First-principles data

SnSi2O6 [C2] by rev-vdW-DF2 → harmonic average of the effective mass of holes over crystal directions 2.784 m0
MgHF [F-43m] by LDA → harmonic average of the effective mass of holes over crystal directions 0.817 m0
ScGaAlN3 [Cc] by PBEsol (remark: doubtful) → harmonic average of the effective mass of holes over crystal directions 1.832 m0
Mg2TiGeO6 [R3], +1.6% uniaxial strain along [0001] by SCAN → harmonic average of the effective mass of holes over crystal directions 1.475 m0
CdAlTlTe4 [I-4] by PBE → harmonic average of the effective mass of holes over crystal directions 0.185 m0
monoclinic HfO2 [P21/c], +1.8% shear strain between [100] and [010] by PBE → harmonic average of the effective mass of holes over crystal directions 2.442 m0, E_strain 1.552 meV per atom, τ_shear 2.362 GPa
zinc-blende SiC, [110] axis strained by +1.5%, remaining dimensions unchanged by PW91 → harmonic average of the effective mass of holes over crystal directions 0.498 m0 [experiment: unstrained SiC (3C, F-43m): hole mass = 0.45 m_e]
Sr2ScNbO6 [Pmm2], in the Ba2ScNbO6 lattice by PBE → harmonic average of the effective mass of holes over crystal directions 1.599 m0
Mg2CdIn2SiO8 [Cm], -0.8% biaxial strain parallel to (001) by PBE (remark: doubtful) → harmonic average of the effective mass of holes over crystal directions 2.144 m0
In2GaAlN4 [R3m] by LDA → harmonic average of the effective mass of holes over crystal directions 0.280 m0
Tl2Y2S3O [Pm], in the K2Y2S3O lattice by r2SCAN → harmonic average of the effective mass of holes over crystal directions 0.459 m0
Tl2TeCl6 [Fm-3m], uniaxially strained by -2% along [001] by LDA (remark: doubtful) → harmonic average of the effective mass of holes over crystal directions 2.391 m0
Mo3WS8 [Imm2] by PBE → harmonic average of the effective mass of holes over crystal directions 0.674 m0
ordered SnS0.5Se1.5 [P-3m1], [1-100] axis strained by +2%, remaining dimensions unchanged by PBE+D3(BJ) → harmonic average of the effective mass of holes over crystal directions 0.593 m0, E_strain 3.150 meV per atom, axial stress under uniaxial loading (tensile positive) 2.035 GPa
Cs2AgYCl6 [Fm-3m] by PBEsol → harmonic average of the effective mass of holes over crystal directions 0.836 m0
ordered MgS0.5Se0.25Te0.25 [P3m1] by PBE → harmonic average of the effective mass of holes over crystal directions 0.477 m0, GH 16.33 GPa, VRH Young's modulus 43.75 GPa, second-order elastic constant C11 69.22 GPa, second-order elastic constant C12 36.85 GPa
Sc2In2YN5 [R3m] by PBE → harmonic average of the effective mass of holes over crystal directions 0.423 m0
In7P6As [R3m], +0.8% biaxial strain parallel to (0001) by PBEsol (remark: doubtful: the gap is so narrow that the bands may be inverted) → harmonic average of the effective mass of holes over crystal directions 0.087 m0
BaSrTi2O6 [Cmmm], on the lattice of BaSrHf2O6 by PBE (remark: doubtful) → harmonic average of the effective mass of holes over crystal directions 1.330 m0
chalcopyrite MgSiN2 [I-42d], +1% uniaxial strain along [001] by PBEsol → harmonic average of the effective mass of holes over crystal directions 1.446 m0, E_strain 0.255 meV per atom, axial stress under uniaxial loading (tensile positive) 0.789 GPa
ordered Al0.8In0.2N [Immm] by PBEsol → harmonic average of the effective mass of holes over crystal directions 1.570 m0
ordered Al0.25Ga0.75P [P-43m], +1.2% biaxial strain parallel to (001) by r2SCAN → harmonic average of the effective mass of holes over crystal directions 0.256 m0, E_strain 2.614 meV per atom, average in-plane stress (σxx + σyy)/2 (tensile > 0) 1.697 GPa
ordered RbTa0.5Nb0.5O3 [Pmm2] by LAK (remark: doubtful) → harmonic average of the effective mass of holes over crystal directions 1.651 m0
TiPtS2Se2 [P2/m] by optB88-vdW (remark: doubtful: the gap is so narrow that the bands may be inverted) → harmonic average of the effective mass of holes over crystal directions 0.429 m0
SrAl2HfO6 [R32] by optB88-vdW (remark: doubtful) → harmonic average of the effective mass of holes over crystal directions 2.012 m0
LiAsSe2 [C2/m] by PBE+D2 (remark: doubtful: the gap is so narrow that the bands may be inverted) → harmonic average of the effective mass of holes over crystal directions 0.148 m0
ordered Mg0.5Zn0.5SnO2 [P4mm], in the CdSn2ZnO4 lattice by PBE+D3(BJ) (remark: doubtful) → harmonic average of the effective mass of holes over crystal directions 1.086 m0
Pb2ZrSnO6 [P4/mmm] by PBE (remark: doubtful) → harmonic average of the effective mass of holes over crystal directions 1.671 m0
3R-MoS2 [R3m], +0.75% shear strain between [0001] and [11-20] by GLLB-SC → harmonic average of the effective mass of holes over crystal directions 0.704 m0 [experiment: unstrained MoS2 (2H, P63/mmc): hole mass = 0.8 m_e (in the basal plane, 20 K, ARPES)]
In8Te4Se3S, sheet, +1.5% biaxial strain in its plane by PBEsol → harmonic average of the effective mass of holes over crystal directions 0.224 m0, E_strain 3.057 meV per atom, mean in-plane 2D stress (positive = tensile) 0.880 N/m
GaSe, free-standing 2D crystal by PBE+D4 → harmonic average of the effective mass of holes over crystal directions 3.151 m0
ordered AlP0.2As0.8 [I-4m2] by LAK → harmonic average of the effective mass of holes over crystal directions 0.304 m0